## NiCd2MgO4 (P3m1)
LDA results
net spin moment: 0.24 μ_B/atom

## VWS2Se2 (P3m1)
r²SCAN+rVV10 results
net spin moment: 0.16 μ_B/atom

## Ni9PtFe2 (P4/mmm), (001)-plane biaxial strain: +2%
vdW-DF-C09 results
net spin moment: 0.93 μ_B/atom

## LiLuCr3O8 (P3m1)
r2SCAN results
net spin moment: 0.46 μ_B/atom

## Cr3PbO7 (P21/m)
PBE+U results
net spin moment: 0.55 μ_B/atom

## rock salt EuS (Fm-3m), +1.6% uniaxial strain parallel to [111]
PBE results
net spin moment: 3.48 μ_B/atom
experiment: unstrained EuS (NaCl type, Fm-3m): saturation moment per atom = 3.5 μB (low temperature)

## VHfO4 (Cm)
PBEsol+U results
net spin moment: 0.17 μ_B/atom

## ilmenite-type SnMnO3 (R-3), at 6 GPa
PBE0 results
net spin moment: 0.00 μ_B/atom

## SnRuSr2O6 (P4/mmm), at 8 GPa
vdW-DF-cx results
remark: not the ground state; doubtful
net spin moment: 0.03 μ_B/atom

## CoCl2, nanosheet, uniaxial ε = -1.5% along the shortest lattice translation
PW91 results
net spin moment: 1.00 μ_B/atom

## stannite Cu2MnSnS4 (I-42m)
PBE results
net spin moment: 0.60 μ_B/atom
experiment: saturation moment per atom = 0.5875 μB (in a saturating field, 1.4 K, vibrating-sample magnetometry)

## PtTiSe2Te2 (P-3m1), at 4 GPa
rev-vdW-DF2 results
net spin moment: 0.04 μ_B/atom

## NbTaCo2O8 (C2/m)
r2SCAN results
net spin moment: 0.00 μ_B/atom

## Fe2Cr (Fmmm), +1% biaxial strain parallel to (001), zero out-of-plane strain
PBEsol results
net spin moment: 0.00 μ_B/atom

## TlMn8O13 (R-3)
PBE+U results
net spin moment: 1.41 μ_B/atom

## CoFeMn (I4mm)
PBEsol results
net spin moment: 2.12 μ_B/atom

## ZnMnF4 (Cmmm)
PBE results
net spin moment: 0.83 μ_B/atom

## VCuKN2 (P-4m2), (001)-plane biaxial strain: -0.5%
PBEsol results
remark: doubtful
net spin moment: 0.15 μ_B/atom

## spinel Ni2GeO4, (001)-plane biaxial strain: +1.6%
PBEsol results
net spin moment: 0.57 μ_B/atom

## MnPdTe2Se2 (P2/m)
r2SCAN results
net spin moment: 0.50 μ_B/atom

## FeLaO3 (R-3c), initially R3c
PBE+rVV10L results
net spin moment: 0.59 μ_B/atom
experiment: FeLaO3 (orthorhombic perovskite, Pnma): saturation moment per atom = 0.0088 μB (single crystal, in a saturating field, weak ferromagnetic moment of canted antiferromagnet, bulk)

## Cu2NiSnS4 (I-4)
PBEsol results
net spin moment: 0.07 μ_B/atom

## Pd3Co3Sb2 (P4mm)
SCAN results
net spin moment: 0.62 μ_B/atom

## CoCaSi2O6 pyroxene, magnetic ordering: ferromagnetic
PBEsol results
net spin moment: 0.30 μ_B/atom

## Ni4SiGeO8 (F-43m), -4.5% biaxial strain parallel to (001), zero out-of-plane strain
PBE results
net spin moment: 0.57 μ_B/atom

## VTa2O6 (P-421m)
PBE results
net spin moment: 0.32 μ_B/atom

## MnCdTe2 (R3m)
PBEsol results
remark: not the ground state
net spin moment: 1.25 μ_B/atom

## calcite-type CrBO3
PBE results
net spin moment: 0.60 μ_B/atom

## WCuSr2O6 (Fm-3m)
LDA results
net spin moment: 0.10 μ_B/atom

## TiScO3 (P3m1), at 5 GPa
PBE results
net spin moment: 0.20 μ_B/atom

## EuZn2PAs (P3m1)
PBE results
net spin moment: 1.40 μ_B/atom

## Co (I4/mmm)
PBEsol results
net spin moment: 1.71 μ_B/atom
experiment: Co (P63/mmc): saturation moment per atom = 1.72 μB (single crystal, Magnetization curves down to 2.4 K)